Computed values

| crystal | symmetry | theory | remark | result | experimental value |
|---|---|---|---|---|---|
| C3 Hf2 Ti2 | R3̄m, no. 166 | r2SCAN meta-GGA | the magnetic order is undecided | magnetic moment 0.0 μB per atom | - |
| Al4Sb3P | I-42m | r2SCAN+rVV10 | - | lattice thermal conductivity in its best direction at 300 K by the Boltzmann equation in r2SCAN 36.95 W/(m K) | - |
| Au1 Sr3 | Cmcm, no. 63 | r2SCAN meta-GGA | - | density 4.60 g/cm³; energy above competing phases 12 meV/atom; cohesive energy 2.64 eV/atom; states at Fermi level 1.00 per eV per atom | - |
| Zr2BN | Cmcm | r2SCAN meta-GGA | - | highest vibration at Γ, without the longitudinal shift 725 cm⁻¹; strongest Raman line between 700 and 1400 cm⁻¹ 725 cm⁻¹ | - |
| Ga5 La3 O14 Sn1 | P3, no. 143 | TASK | - | theoretical band gap 5.3 eV | Ga5 La3 O14 Sn1 (P321): band gap 4.6 eV (UV-vis absorption edge) |
| titanium(III) oxide | C2/c, no. 15 | r2SCAN+U with independent particles and r2SCAN+U's gap, where absorption reaches 1 per μm | by direct transitions alone, 0.10 eV above the indirect gap | photon energy at which absorption reaches 1 per μm 0.96 eV | - |
| C3 Ta2 Zr1 | Immm, no. 71 | anisotropic Eliashberg theory in r2SCAN | - | superconducting temperature by anisotropic Eliashberg theory in r2SCAN 6.6 K | - |
| warwickite-type MgScO(BO₃) | - | r2SCAN meta-GGA | - | static dielectric constant 11 | - |